How well do first-principles methods describe C8H10N2O2 (P21)?

Volume: experiment: 9.21 Å³/atom (100 K, diffraction) | calculated: r2SCAN+rVV10 8.79 Å³/atom